Calculations on C$_7$Ge$_3$Sn$_2$ in P3m1, no. 156 with PBEsol yield a density of states within about 0.4 eV of the Fermi level of 0.128 states/eV per atom.
Calculations on RuCoNi2Si8 in P4mm (-1% biaxial strain in the (001) plane) with PBE yield a density of states within about 0.4 eV of the Fermi level of 0.296 states/eV per atom, an energy relative to the unstrained cell of 1.451 meV/atom and a mean in-plane stress, positive in tension of -1.784 GPa.
With LDA, we obtain for InVSe4 in P21/c (-1% uniaxial strain along [010]) a density of states within about 0.4 eV of the Fermi level of 0.548 states/eV per atom, a spin polarisation near the Fermi level of 12.83 % and a largest spin moment on one atom of 1.680 μB.
Calculations on C$_3$Hf$_8$N$_3$ in C2/m, no. 12 with PBEsol yield a density of states within about 0.4 eV of the Fermi level of 0.435 states/eV per atom.
With PBE+D3(BJ), we obtain for Mo$_2$NbS$_8$W in P3m1, no. 156 (-0.75% axial strain in the [1-100] direction) (remark: doubtful) a density of states within about 0.4 eV of the Fermi level of 0.187 states/eV per atom.
In experiments on unstrained Fe3Y (R-3m), the ordered moment is 1.77 μB (polycrystal, for Fe, 2 K, mean over Fe sites). Calculations on Fe$_3$Y in R-3m, no. 166 (-2.4% (0001) biaxial strain, out-of-plane dimension fixed) with PBE yield a density of states within about 0.4 eV of the Fermi level of 1.021 states/eV per atom, a spin polarisation near the Fermi level of -13.16 %, a largest spin moment on one atom of 2.106 μB, an energy relative to the unstrained cell of 13.76 meV/atom and a mean in-plane stress, positive in tension of -6.304 GPa.
Calculations on HfTi3N2 in Pmn21 (-1.2% biaxial strain in the (001) plane) with r²SCAN yield a density of states within about 0.4 eV of the Fermi level of 0.459 states/eV per atom, an energy relative to the unstrained cell of 3.928 meV/atom and a mean in-plane stress, positive in tension of -3.988 GPa.
With PBEsol, we obtain for Ba in Fm-3m a density of states within about 0.4 eV of the Fermi level of 1.698 states/eV per atom, a Drude plasma energy (mean over directions) of 2.915 eV, a resistivity times mean free path, ρλ (mean over directions) of 20.17 10⁻¹⁶ Ω m² and an energy relative to the bcc structure of 15.62 meV/atom.
Measurements on Fe4NaSb12 (Im-3) find an ordered moment of 0.25 μB (for Fe). Calculations on Fe$_4$NaSb$_{12}$ in Im-3, no. 204 with r²SCAN yield a density of states within about 0.4 eV of the Fermi level of 0.406 states/eV per atom, a spin polarisation near the Fermi level of -73.55 % and a largest spin moment on one atom of 1.126 μB.
With PBE, we obtain for Ag$_7$CuNi$_4$Sn$_4$ in Pm, no. 6 ((010) biaxial strain, ε = -1%) a density of states within about 0.4 eV of the Fermi level of 0.441 states/eV per atom, an energy relative to the unstrained cell of 1.349 meV/atom and a mean in-plane stress, positive in tension of -1.205 GPa.
Calculations on AgCu$_2$HgLa$_4$Sb$_8$ in I-42m, no. 121 with PBE+D3(BJ) (remark: doubtful) yield a density of states within about 0.4 eV of the Fermi level of 0.196 states/eV per atom.
Calculations on CGePb$_2$ in P3m1, no. 156 with PBEsol yield a density of states within about 0.4 eV of the Fermi level of 0.308 states/eV per atom.
With PBE, we obtain for Ta4WHfC6 in P3m1 a density of states within about 0.4 eV of the Fermi level of 0.317 states/eV per atom.
Calculations on Ta4RhAl11 in C222 with PBE yield a density of states within about 0.4 eV of the Fermi level of 0.396 states/eV per atom.
With PBEsol, we obtain for N$_6$NbTa$_5$ in P-6, no. 174 (-2.4% axial strain in the [11-20] direction) a density of states within about 0.4 eV of the Fermi level of 0.108 states/eV per atom, an energy relative to the unstrained cell of 9.467 meV/atom and a uniaxial stress, positive in tension of -10.91 GPa.
With PBEsol, we obtain for Cu$_9$InSn$_2$ in P2, no. 3 (in the unit cell of Au$_9$InSn$_2$) a density of states within about 0.4 eV of the Fermi level of 0.367 states/eV per atom.